{"compound": "monoclinic Ga2O3(100) surface", "system": "18.2 Å film", "measured": "electron affinity 4 eV (single crystal, (100) face, photoemission spectroscopy)", "method": "WC", "electron affinity χ [eV]": 5.4}
{"compound": "rock salt NaBr(001) surface", "space_group": "Fm-3m", "system": "11.8 Å film", "measured": "NaBr (Fm-3m): electron affinity 0.4 eV (experimental parameter quoted from the review by Poole et al.)", "method": "DFT-r2SCAN", "electron affinity χ [eV]": 1.6}
{"compound": "Al1 In1 P2(11-20) surface", "space_group": "R3m", "system": "8.0 Å film", "method": "r²SCAN+rVV10", "electron affinity χ [eV]": 4.0}
{"compound": "rock salt YN(001) surface", "system": "9.7 Å film", "method": "HSE06@PBE", "electron affinity χ [eV]": 2.5}